r2SCAN+rVV10, harmonic predicts that WC-type ZrTe (element: Te) has a 1D u_rms(Te) at 298 K (r2SCAN) of 0.067 Å.

HSE06 with spin-orbit coupling gives trigonal Cs2TeBr6 [P-3m1] a difference between the direct and fundamental band gaps (HSE06+SOC) of 0.32 eV and a decrease in the HSE06 bandgap on including SOC of 0.13 eV.

r²SCAN predicts that cubic Ba2NbMoO6 [Fm-3m] has a ΔHf of -2.9 eV/atom.

Experimentally, AgI (P63mc) has a volume of 34.03 Å³/atom (diffraction). r2SCAN+rVV10 predicts that beta-AgI has a cell volume per atom of 35 Å^3/atom.

r2SCAN+D4 gives monoclinic TaNbO5 [Cm] (remark: without LO-TO splitting) a highest-frequency Γ mode without LO–TO splitting of 847 cm⁻¹.

r²SCAN gives CaY2H4O2 [I4/mmm] a DOS effective mass of electrons mde of 2.52 m_0, an effective electron mass mn* in the direction of lowest mass of 0.78 m_0, a CB to CB+1 separation ΔE at the CBM k-point of 0.74 eV, a hole DOS mass of 0.42 m_0, a hole effective mass in the lightest direction of 0.40 m_0 and a hole effective mass in the heaviest direction of 0.44 m_0.

Boltzmann equation in PET-MAD, on a structure that the potential relaxed and DFT didn't gives trigonal MgZr2I4Cl2 [P-3m1] (temperature: 300) an average κL at 300 K (MLIP, BTE) of 6.81 W m-1 K-1, a κL along the highest-κL direction (BTE, MLIP, 300 K) of 10.07 W m-1 K-1, a κL along the lowest-κ direction at 300 K (MLIP, BTE) of 0.30 W m-1 K-1, a ratio of largest to smallest principal lattice thermal conductivity at 300 K from the phonon Boltzmann equation with a machine-learnt potential of 33.24, an average isotopically pure lattice thermal conductivity at 300 K (BTE, machine-learning potential) of 6.87 W m-1 K-1 and an average fractional linewidth Γ/ω at T = 300 K from the phonon BTE with an ML potential of 2.1 %.

r²SCAN predicts that trigonal K2Hf(BO3)2 [P-3m1] has a calculated density of 4.08 g/cm3.

r2SCAN+rVV10 predicts that triclinic Rb6Ca5In4Cl20 [P1] has a calculated density of 2.77 g/cm3, a formation energy ΔEcp relative to the most competing phases of 54 meV/atom and a cohesive energy of the solid of 3.71 eV/atom.

r²SCAN predicts that tetragonal TaNb2O3 [P4/mmm] has a root-mean-square band velocity at EF of 6.51 10⁵ m/s.

HSE predicts that tetragonal FrLaO2 [P4/nmm] has an optical dielectric constant of 3.36, a frequency of the lowest-lying optical mode of 39 cm⁻¹ and a phonon ω_max of 608 cm⁻¹.

r²SCAN gives hexagonal W2IrN [P-6m2] a calculated density of 18.98 g/cm3, a formation energy ΔEcp relative to the most competing phases of 40 meV/atom, a cohesive energy of the solid of 7.31 eV/atom and an electronic DOS g(EF) of 0.45 per eV per atom.